DFT results

| crystal | symmetry | system | method | result | observed |
|---|---|---|---|---|---|
| AgMgInS3 | Cm | - | SCAN+rVV10 | ΔEf -0.93 eV atom⁻¹ | - |
| In2O3 | Pbcn | biaxially strained by +3% in the (001) plane | r²SCAN | volume per atom 12.8 Å3/atom | unstrained In2O3 (R-3c): volume 12.61 Å³/atom (diffraction) |
| MnAlSi | I4/mmm | at the lattice parameters of MnGaSi | HSE06 | calculated band gap 0.00 eV | - |
| Ta2NbAsN2 | Amm2 | - | PET-OMAD-S (machine-learned potential) | ΔEf -0.90 eV atom⁻¹ | - |
| Si3C | P-4m2 | (001) plane strained biaxially by +1.6%, remaining dimensions unchanged | GFN1-xTB (tight binding) | density of states N(E) averaged over approximately EF ± 0.2 eV 0.135 states/eV per atom; strain energy 7.189 meV per atom; half-trace of the in-plane stress tensor (compression negative) 4.386 GPa | - |
| D019 WCo3 | P6_3/mmc | biaxially strained by +1.5% in the (10-10) plane | PBEsol | volume per atom 11.4 Å3/atom | unstrained WCo3 (P63/mmc): volume 11.69 Å³/atom (diffraction) |
| Heusler ScCu2In | Fm-3m | biaxially strained by +2% in the (001) plane | r²SCAN+D3(BJ)-ATM+SOC | volume per atom 16.1 Å3/atom | unstrained ScCu2In (Fm-3m): volume 16.09 Å³/atom (diffraction) |
| PtRu3 | Pm-3m | - | AM05+SOC | volume per atom 13.5 Å3/atom | - |